Simulation summary

Q: What does r²SCAN give for Ti₂Ta₂C₂Sb (P6₃/mmc, hexagonal)?
A: The calculated density is 10.01 g/cm^3, the E_compound − E_competing phases is 46 meV atom⁻¹, the energy of cohesion is 6.88 eV per atom and the N(EF) is 0.36 per eV per atom.

Q: What does HSE give for Na₃LiMg(SO₄)₃ (Ia3̄, cubic)?
A: The calculated E_gap is 7.26 eV.

Q: What does r²SCAN give for BaAlSiO4F (P21/c)?
A: The calculated density is 3.81 g/cm^3, the E_compound − E_competing phases is 78 meV atom⁻¹ and the energy of cohesion is 6.19 eV per atom.

Q: What does HSE give for Sr₃CoNbO₇ (Aea2, orthorhombic)?
A: The net spin moment is 0.00 μB/atom.

Q: What does r2SCAN+rVV10 give for Cd₂BeSe₃ (Cmc2₁, orthorhombic)?
A: The mean atomic volume is 23.9 Å³ per atom.

Q: What does HSE06, as a correction to r2SCAN give for yttrium monoaluminate (001) (C2/c, monoclinic)?
A: The depth of the HSE06 conduction band minimum below the vacuum level is 0.78 eV and the HSE06-calculated ionization energy (IE) is 7.84 eV.

Task: estimate the r²SCAN result for the (001) surface of RbHf2S4 (P21/m).
Answer: surface formation energy 0.29 J m⁻²

Task: estimate the HSE06 (on a learned potential's structures, which DFT didn't relax again where its forces were small, with any size correction from that potential's own relaxations, and in HSE06's lattice) result for trimagnesium diarsenate (Cmce, orthorhombic) (ion: Cu, by: interstitial, directions: 1).
Answer: HSE06 migration barrier of interstitial Cu along the lowest-energy path 1.09 eV

Task: estimate the r²SCAN result for GaAsSe (Pnma).
Answer: mean atomic volume 25.9 Å³ per atom

Q: What does r²SCAN give for Mg6Ti9N16 (R-3m)?
A: The ΔEf is -1.58 eV per atom.

Q: What does r²SCAN give for Ti₇Ge₁₆OsO₄₈ (110) (P2, monoclinic)?
A: The surface formation energy is 0.72 J m⁻².

Q: What does r2SCAN+U give for HfWO₄ (010) (Cmmm, orthorhombic) (on: anion)?
A: The H adsorption energy at an anion site is -0.23 eV.

Q: What does GGA-PBEsol give for inverse spinel dimagnesium titanate (Imma, orthorhombic)?
A: The ΔEf is -2.93 eV per atom.
In experiments on Mg2TiO4 (Fd-3m), the formation enthalpy is -2163.3 kJ/mol, or -3.203 eV/atom (298 K).

Q: What does r²SCAN give for Sr₅In₄ (C2/m, monoclinic)?
A: The K0 is 26 GPa.

Q: What does r²SCAN give for LiAl₂TaW₂N₆ (Cmcm, orthorhombic)?
A: The K0 is 301 GPa.

Q: What does HSE06+D3 give for PbCd7Cl12F6 (P312)?
A: The mean atomic volume is 21.3 Å³ per atom.

Task: estimate the r²SCAN result for the (001) surface of Hf2Ru5Ga2 (Cmcm).
Answer: WF 4.39 eV

Task: estimate the r²SCAN result for the (141) surface of Nb3Rh2B4 (Immm).
Answer: surface formation energy 2.52 J m⁻²

Q: What does r2SCAN+rVV10 give for BaZn₂Sb₂ (Pnma, orthorhombic)?
A: The net spin moment is 0.00 μB/atom.

Q: What does r²SCAN give for ZnInAlSnN₄ (110) (Pc, monoclinic)?
A: The surface formation energy is 1.62 J m⁻².

Task: estimate the rev-vdW-DF2 result for TiMoTe (P4/nmm).
Answer: calculated density 7.56 g/cm^3, E_compound − E_competing phases 120 meV atom⁻¹ and N(EF) 0.54 per eV per atom

Task: estimate the r²SCAN result for FeRhPt₄ (P2/m, monoclinic).
Answer: calculated density 17.67 g/cm^3, E_compound − E_competing phases 49 meV atom⁻¹, energy of cohesion 5.64 eV per atom and N(EF) 0.79 per eV per atom

Task: estimate the r2SCAN+U result for Sr₂GaV₂O₉ (P2₁/m, monoclinic).
Answer: shear modulus G 36 GPa and elastic modulus 92 GPa

Task: estimate the r²SCAN result for SiC (P63).
Answer: mean atomic volume 10.7 Å³ per atom
Experimentally, SiC (R3m) has a volume of 10.33 Å³/atom (diffraction).

Task: estimate the r²SCAN result for Sc₅Ti₃N₈ (R3̄m, rhombohedral).
Answer: net spin moment 0.00 μB/atom

Task: estimate the the study of doping limits (r2SCAN, against HSE06's band edges) result for Tl₃InO₆ (Ibca, orthorhombic).
Answer: n-type doping limit (E_CBM − EF) -2.43 eV and p-type doping limit relative to the valence band maximum 1.02 eV

Q: What does r2SCAN+U give for Cs₁₆Li₁₆Co₇O₂₇(BO₃)(O₂) (P1, triclinic)?
A: The shear modulus G is 19 GPa and the elastic modulus is 49 GPa.

Q: What does a learned potential, on a structure that the potential relaxed and DFT didn't give for Ba₄Pt₂In (I4̄2d, tetragonal)?
A: The mean atomic volume of the structure optimised with a machine-learned potential and not with DFT is 34.30 Å³ per atom, the E_f (MLIP energy and geometry, not DFT-relaxed) is -0.483 eV per atom and the MLP-predicted formation energy with respect to competing phases for a structure relaxed by the MLP only, without DFT is 120 meV atom⁻¹.

Q: What does r²SCAN give for Na₄LiCu₅O₆F₂ (P2₁/m, monoclinic)?
A: The mean atomic volume is 11.5 Å³ per atom.

Q: What does r²SCAN give for Cs₆K₃Al₃H₄F₁₄ (Immm, orthorhombic)?
A: The mean atomic volume is 17.4 Å³ per atom.

Task: estimate the r²SCAN result for TiTa₂Sb (P4/nmm, tetragonal).
Answer: mean atomic volume 20.4 Å³ per atom

Task: estimate the r²SCAN result for In₂SnN₂ (P6₃/mmc, hexagonal).
Answer: calculated E_gap 0.00 eV